| Compound | Space group | System | Functional | Remark | Result | lab value |
|---|---|---|---|---|---|---|
| LuLi5F8 | I-4m2 | - | SevenNet-l3i5 (machine-learned potential) | - | lowest zone-center optical phonon frequency (negative if imaginary) 80.50 cm^-1 | - |
| LiCu6Ge | P-6m2 | using the PdCu6Ge cell parameters | DFT (r2SCAN) | - | average nearest-neighbour interatomic distance 2.577 Å; ⟨d⟩ from the Li site to its 12 NNs 2.600 Å | - |
| Mg2Cd2S3Se | Cm | - | optB88-vdW | doubtful: it includes the strain energy of another functional's geometry | E_form -1.14 eV/atom | - |
| GeSiS4 | I-4 | - | TASK | - | average electron effective mass 0.97 m_0 | - |
| MgBeZn2S4 | P3m1 | - | hybrid DFT (HSE06) | without LO-TO splitting | maximum zone-center phonon frequency (no LO-TO splitting) 596 cm^-1 | - |
| LuGa3Al2P6 | P3m1 | - | DFT-PBEsol | - | mean electronic dielectric constant ε∞ 9.695; long-wavelength index of refraction (isotropic average) 3.114 | - |
| alpha-Rh2As | - | - | DFT-PBEsol | - | electrical resistivity at 300 K 4.4 μΩ·cm | - |
| MgHgSe2 | P-4m2 | +1.2% equibiaxial strain in (001) | hybrid DFT (HSE06) | - | average volume per atom 28.0 Å3/atom | - |
| Cu3Al | P63/mmc | - | PET-OMAD-S (machine-learned potential) | - | average volume per atom 12.0 Å3/atom | - |
| L10 NiFe | P4/mmm | uniaxial strain ∥ [100]: -1.5% | TPSS | - | density of states within about 0.2 eV of the Fermi energy 0.604 states/eV per atom; near-EF spin polarization -38.77 %; largest single-site spin moment (m_max) 2.618 Bohr magnetons; E(ε) − E(0) 3.032 meV per atom; uniaxial stress (tension positive) -5.247 GPa | unstrained NiFe (alloy, Fm-3m): ordered moment = 2.6 μB (for Fe, neutron diffuse scattering) |
| AlTlBiAsTe4 | P2/m | - | PET-OMat-S (machine-learned potential) | - | ω_max(Γ) of the simulation cell 140.7 cm^-1 | - |
| ScMoSnN | P-6m2 | - | rSCAN | - | density of states within about 0.2 eV of the Fermi energy 0.395 states/eV per atom | - |
| Cu2YGaS4 | I-4 | on the lattice of Cu2InGaS4 | MACE-MPA-0 (machine-learned potential) | - | lowest zone-center optical phonon frequency (negative if imaginary) 47.94 cm^-1 | - |
| NbCo2Cu | Fm-3m | +1.5% biaxial strain in the (001) plane | hybrid DFT (HSE06) | - | computed band-gap energy 0.00 eV | - |
| TiMoAu | P4/nmm | - | hybrid DFT (HSE06) | - | computed band-gap energy 0.00 eV | - |
| Li3AgCl4 | I-42m | - | DFT (r2SCAN) | - | average volume per atom 21.8 Å3/atom | - |
| Ta2MoN3 | P-62c | - | OFR2 | - | average volume per atom 11.2 Å3/atom | - |
| Lu2InGaN4 | Amm2 | - | r2SCAN+D3(BJ)-ATM | - | average electron effective mass 0.23 m_0 | - |
| Zr2SiGeO8 | I-4 | - | DFT-PBEsol | - | E_form -2.95 eV/atom | - |
| Zr2CAs | R3m | using the Ti2CAs cell parameters | DFT (r2SCAN) | - | product of resistivity and electron mean free path in the ab plane 11.10 10⁻¹⁶ Ω m²; (ρλ)_c 7.907 10⁻¹⁶ Ω m² | - |
| Li2YO6I | R-3 | at 12 gigapascals | DFT-PBEsol | without LO-TO splitting | maximum zone-center phonon frequency (no LO-TO splitting) 794 cm^-1 | - |
| BaAu2Sn | R-3m | - | DFT-PBEsol | without LO-TO splitting | maximum zone-center phonon frequency (no LO-TO splitting) 140 cm^-1 | - |
| Ta3MoSiP3 | Amm2 | - | PET-OMAD-S (machine-learned potential) | without LO-TO splitting | maximum zone-center phonon frequency (no LO-TO splitting) 393 cm^-1 | - |
| BaZn3In | I4mm | - | PET-MAD-S 1.6 (machine-learned potential) | - | c44 14.92 GPa; isotropic Poisson ratio (VRH) 0.336; polycrystalline P-wave velocity 3.149 km/s; polycrystalline transverse sound velocity 1.564 km/s; Debye temperature derived from elastic moduli 181.9 K | - |